Calculated properties

* Sn2GeSiO8 [C2]: MACE-MPA-0+D3(BJ) (machine-learned potential) bulk modulus B 11 GPa
* Au4PbSiSb4 [Amm2]: r2SCAN+rVV10 calculated band gap Eg 0.0 eV
* SbAsF6 [Pm]: PET-MAD-S 1.6+D3(BJ) (machine-learned potential) (remark: doubtful: it relaxed to a cell whose proportions differ from the given one's by over 8%) formation energy from the elements -2.4 eV per atom
* Ta2NiS5 [Cmcm], +1% biaxial strain in the (010) plane, other dimensions held: PBE+D3(BJ) calculated band gap Eg 0.0 eV [observed: Ta2NiS5 (Cmcm): optical gap 0.27 eV (for direct transitions, at an unstated temperature, by infrared spectroscopy, on a single crystal)]
* SnReS2Se2 [P3m1], (0001)-plane biaxial strain: -2%: r2SCAN+D3(BJ) strain perpendicular to the (0001) plane 0.989 %
* Ni3Sb2O7 [Cmc21]: PBE+U maximum atom-resolved spin moment 1.780 μ_B
* PbMgSSe [Pmm2]: r2SCAN calculated band gap Eg 0.9 eV
* GeSSe, 2D form, under an in-plane biaxial strain of -1%: HSE06+D3(BJ) calculated min. direct gap 1.386 eV
* RhCuAl [Imma], under an applied pressure of 12 GPa: PBE atomic volume 13 Å³ per atom
* monoclinic ZnWO4: PBEsol average electron effective mass 1.37 m0
* InGaTe2 [I4/mcm]: PBEsol (remark: without LO-TO splitting) highest Γ-point phonon frequency 219 cm⁻¹
* HgGeN2 [P-6m2]: PBE+D3(BJ) (remark: doubtful) N(EF) 0.444 states/eV per atom, average Fermi velocity 3.062 10⁵ m/s